First-principles data

crystal	space group	system	functional	remark	result	lab value
tetragonal HfTa₂N	P4/nmm, No. 129	-	PBEsol	-	modulus of elasticity in shear 84 GPa; Young's modulus 224 GPa	-
spinel CdGa₂O₄	Fd3̄m, No. 227	-	HSE06	-	highest zone-centre vibrational wavenumber from HSE06, excluding the LO shift 726 cm^-1; maximum IR mode intensity calculated with HSE06 3018 km/mol per formula unit; HSE06 total integrated infrared absorption intensity per unit volume 55.77 km/mol per Å³; HSE06 IR intensity ratio I_max/ΣI 68 %; ν (strongest IR line, HSE06) 378 cm^-1	-
tetragonal Na₂CaP₄O₁₂	P4/nbm, No. 125	-	r2SCAN	-	bulk modulus B0 69 GPa	-
orthorhombic LiAu₂Ga₂	Pmmn, No. 59	-	r²SCAN+rVV10	-	E_f -0.3 eV/atom	-
monoclinic K₂Zn₃GeP₄	Cm, No. 8	-	r²SCAN+rVV10	-	E_f -0.4 eV/atom	-
rhombohedral BaGa₂Sb₂O₇	R32, No. 155	-	r²SCAN+rVV10	-	magnetic moment 0.0 μB/atom	-
monoclinic CuSn₂As₃	Cc, No. 9	-	r²SCAN+rVV10	-	thermal-conductivity-weighted median phonon mean free path at room temperature from r2SCAN BTE calculations 177.9 nm; four-phonon (4ph) share of scattering among the phonons responsible for heat transport at room temperature from the Peierls–Boltzmann equation in r2SCAN 11.5 %	-
β-Ga₂O₃	C2/m, No. 12	-	r2SCAN	-	electronic contribution to the dielectric constant from r2SCAN 3.77	electronic permittivity = 3.7 (from n squared)
cubic Sc₆In₂O	Fm3̄m, No. 225	(1 1 0) facet	r2SCAN	-	E_vac − EF 3.4 eV	-
orthorhombic LaMg₄Pd	Pmma, No. 51	-	r2SCAN	-	clean-limit London penetration depth (r2SCAN, with any spin-orbit correction) 73 nm; clean-limit coherence length (r2SCAN, with any SOC correction) 577 nm; λ⟨ω²⟩ (r2SCAN, with any SOC correction) 117 meV²; Allen-Dynes logarithmic average frequency ωln (r2SCAN, any SOC correction included) 11.4 meV	-
tetragonal Hf₂ZrGeO₈	I4̄2m, No. 121	-	r2SCAN	-	volume per atom 11 A^3/atom	-
monoclinic Ba₂Cu(AsO₄)₂	C2/m, No. 12	-	r²SCAN+U	-	mass density 4.56 g cm⁻³; ΔE vs. competing phases 3 meV atom⁻¹	-
tetragonal Mg₂RhAg	P4/mmm, No. 123	-	r2SCAN	-	magnetic moment 0.0 μB/atom	-
CuGa5S8	C2	-	r2SCAN	-	E_f -0.8 eV/atom	-
half-Heusler NbRuSb	F4̄3m, No. 216	-	HSE06	-	E_f -0.7 eV/atom	-
orthorhombic Dy₄Ni₃Ir	Pmm2, No. 25	-	r2SCAN	-	intraband plasma energy at the r2SCAN level 3.89 eV; electrical resistivity of a square nanowire 8 nm wide at room temperature (r2SCAN) 34.2 μΩ·cm; phonon contribution to the electrical resistivity at 77 K (Ziman formula) 6.97 μΩ·cm; Drude momentum relaxation time at room temperature calculated with r²SCAN 9.5 fs; r2SCAN phonon-limited TCR at room temperature 0.346 % per K; resistivity ratio of the least conductive to the most conductive direction at the r2SCAN level 2.51	-
cubic YbBr₂	Fm3̄m, No. 225	-	HSE06	-	calculated band-gap energy 3.2 eV	-
orthorhombic Bi₃Te	Pmmm, No. 47	-	LDA	-	magnetic moment 0.0 μB/atom	-
rhombohedral GaAlO₃	R32, No. 155	-	r2SCAN	-	phonon thermal conductivity κph in the direction where it is highest, from the Boltzmann equation with r2SCAN at room temperature 15.73 W/mK; increase in κL from natural abundance to isotopically pure at room temperature in r2SCAN 0.72 %	-
hexagonal Ca₃AgHf₃F₂₀	P6₃/m, No. 176	-	r²SCAN, with HSE06's ε∞	-	maximum phonon frequency ω_max at Γ (with NAC) 635 cm^-1	-
AgBiO2	P21/m	-	r²SCAN+rVV10	-	modulus of elasticity in shear 17 GPa; Young's modulus 46 GPa	-
rhombohedral La₄Ni₂InB₆	R3̄m, No. 166	gap: HSE06, wavelength: 248, period: 100, width: 30, height: 150	PBEsol, with independent particles	-	n_film(248 nm) 1.77; 248 nm k value of the film 2.38	-
monoclinic BiBO₃	P2₁/c, No. 14	-	DD-RSH-CAM with spin-orbit coupling	-	calculated band-gap energy 5.0 eV	-
hexagonal CdAl₁₂O₁₉	P6₃/mmc, No. 194	-	r2SCAN	-	electronic contribution to the dielectric constant from r2SCAN 3.25	-
monoclinic TlIn₅S₆	P2₁/m, No. 11	-	AMSET without the carriers' screening of phonons (r²SCAN's bands fitted to HSE06's, with spin-orbit coupling)	-	relative contribution of polar optical phonons to electron scattering in the pure crystal at 900 K 96 %; AMSET peak σS² along the most favourable axis divided by σS² along the least favourable axis at equal n-type doping and 900 K 8.5; maximum n-type power factor along the best axis at 900 K (AMSET) 9.4 μW/(cm K²); electrical conductivity σ calculated with AMSET for 10¹⁹ cm⁻³ electron doping at 900 K 8 S/cm; μe (n = 10¹⁹ cm⁻³, 900 K, AMSET) 5 cm²/Vs	-
rhombohedral TlZn₃GaO₆	R3m, No. 160	(112̄0) facet	r2SCAN	-	surface energy σ 0.9 J/m2	-
Ba2MnS3	Pnma	-	r²SCAN+rVV10	-	modulus of elasticity in shear 28 GPa; Young's modulus 70 GPa	-
hexagonal La₂O₂S	-	-	HSE06	-	E_f -3.3 eV/atom	formation enthalpy = -1724 kJ/mol (powder, average of compiled experimental values)
trigonal Sr₃Ga₃Ge₂TaO₁₄	P321, No. 150	-	r2SCAN	-	mass density 5.42 g cm⁻³; ΔE vs. competing phases -19 meV atom⁻¹; cohesive energy (E_coh) 5.58 eV/atom	-
Mg4ZnO5	C2/m	-	r2SCAN	-	calculated V(dE_g/dV) -7.84 eV; hydrostatic pressure coefficient of Eg 45.7 meV per GPa; calculated direct-gap volume deformation potential aV -8.13 eV	-
orthorhombic Ca₃PdSi₃	Cmcm, No. 63	-	r2SCAN	-	clean-limit London penetration depth (r2SCAN, with any spin-orbit correction) 129 nm; clean-limit coherence length (r2SCAN, with any SOC correction) 505 nm; λ⟨ω²⟩ (r2SCAN, with any SOC correction) 204 meV²; electron-phonon-coupling-weighted log-average phonon energy 18.6 meV	-
orthorhombic Y₂Zn₃	Cmcm, No. 63	-	r2SCAN	the magnetic order is undecided	magnetic moment 0.1 μB/atom	-